Calculated properties

Formula; Space group; Case; Theory; Result; observed
MgAl2As2Te2; P-3m1; -; r²SCAN+rVV10; heat of formation -0.56 eV atom⁻¹; -
tungsten thiotetrachloride; P-1; -; r²SCAN+rVV10; average volume per atom 25.5 Å³ per atom; volume = 26.27 Å³/atom (diffraction)
Fr2NaAsI6; Fm-3m; -; r²SCAN+rVV10; average volume per atom 42.0 Å³ per atom; -
scheelite-type barium tungstate; I41/a; temperature: 600; Boltzmann equation in PBEsol; average κL (PBEsol, 600 K) 1.22 W/m-K; -
YNiAl4; Cmcm; -; LDA; magnetic moment 0.00 μB/atom; -
KHgScTe3; Cmcm; -; r²SCAN, of the electrons alone, at long wavelengths; "optical refractive index 2.865; n_max − n_min 0.831"; -
CuSb2; Pa-3; -; r2SCAN; magnetic moment 0.00 μB/atom; -
YSeI; Pmmn; -; PBE; "calculated density 4.00 g/cm³; energy relative to the most stable decomposition products -16 meV per atom; cohesive energy 4.43 eV atom⁻¹"; -
GdIr2Si2; P4/nmm; -; r2SCAN; heat of formation -1.12 eV atom⁻¹; -
Hg2(OH)F3·H2O; Pm; -; r²SCAN+D4; "calculated density 6.72 g/cm³; energy relative to the most stable decomposition products 76 meV per atom"; -
CaNiAl2; Cmcm; -; PBEsol; average volume per atom 18.1 Å³ per atom; -
Ru2TiSb; I4/mmm; -; r2SCAN; heat of formation -0.47 eV atom⁻¹; -